DFT results

tetragonal ZnBe4SSe4 [I-4m2, #119]
functional: PBEsol
cell volume per atom: 17.3 A^3/atom

rhombohedral CsI3 [R-3m, #166]
functional: vdW-DF3-opt1
cell volume per atom: 44.1 A^3/atom
experimental value: CsI3 (Pnma): volume = 47.45 Å³/atom (diffraction)

LaHfGe [Fmmm]
functional: HSE12s
cell volume per atom: 25.5 A^3/atom

fluorite-type AuIn2
functional: r2SCAN
cell volume per atom: 23.7 A^3/atom
experimental value: volume = 22.91 Å³/atom (diffraction)

cubic TiRuIrGa [F-43m, #216]
functional: PBEsol
cell volume per atom: 13.8 A^3/atom

BaCu2Ga [R-3m]
functional: HSE06
cell volume per atom: 23.2 A^3/atom

cubic ScTiRe4 [F-43m, #216]
functional: PET-OMat-S (machine-learned potential)
cell volume per atom: 16.9 A^3/atom

BaAl2Si2O8 [P-3]
functional: PET-OMAD-S (machine-learned potential)
cell volume per atom: 14.7 A^3/atom
experimental value: BaAl2Si2O8 (P21/c): volume = 14.31 Å³/atom (diffraction)

tetragonal Sc3RuPt2 [P4/mmm, #123]
functional: HSE06
cell volume per atom: 17.1 A^3/atom

orthorhombic Ca2PtP [Amm2, #38]
functional: r2SCAN
cell volume per atom: 22.9 A^3/atom

monoclinic Rb2NaRhI4Br2 [C2/m, #12]
functional: optB88-vdW
cell volume per atom: 37.0 A^3/atom

KAlO2 [I-42d]
functional: MACE-MPA-0 (machine-learned potential)
cell volume per atom: 15.0 A^3/atom
experimental value: KAlO2 (Pbca): volume = 14.35 Å³/atom (300 K, diffraction)